DFT results

With GGA-PBEsol, we obtain for the niobium telluride Nb3Te4 (P63/m) a bulk modulus B of 69 GPa. Measurements on it find a bulk modulus of 70 GPa (synchrotron powder X-ray diffraction in a diamond anvil cell). With optB88-vdW, we obtain for the tungsten molybdenum silicide W2MoSi6 (C222) a bulk modulus B of 198 GPa. With MACE-MPA-0 (machine-learned potential), we obtain for the strontium titanium ruthenium oxide Sr2TiRuO6 (P4/mbm) a bulk modulus B of 159 GPa. Calculations on lunar caustic (R-3c) with MACE-MPA-0 (machine-learned potential) (remark: doubtful: it relaxed to a cell whose proportions differ from the given one's by over 8%) yield a bulk modulus B of 31 GPa. In experiments on AgNO3 (Pbca), the bulk modulus is 28.8 GPa. With GGA-PBEsol, we obtain for InAl2P3 (P3m1) a bulk modulus B of 79 GPa. Calculations on NaLaZr2O6 (P4/mmm) (at 12 GPa) with GGA-PBE yield a bulk modulus B of 206 GPa. Calculations on Mn6ZnGeC2 (P4/mmm) with GGA-PBEsol yield a bulk modulus B of 204 GPa. Calculations on Al (Fm-3m) (started as fcc) with GGA-PBE yield a bulk modulus B of 79 GPa. Experimentally, it has a bulk modulus of 72 GPa (approximate value).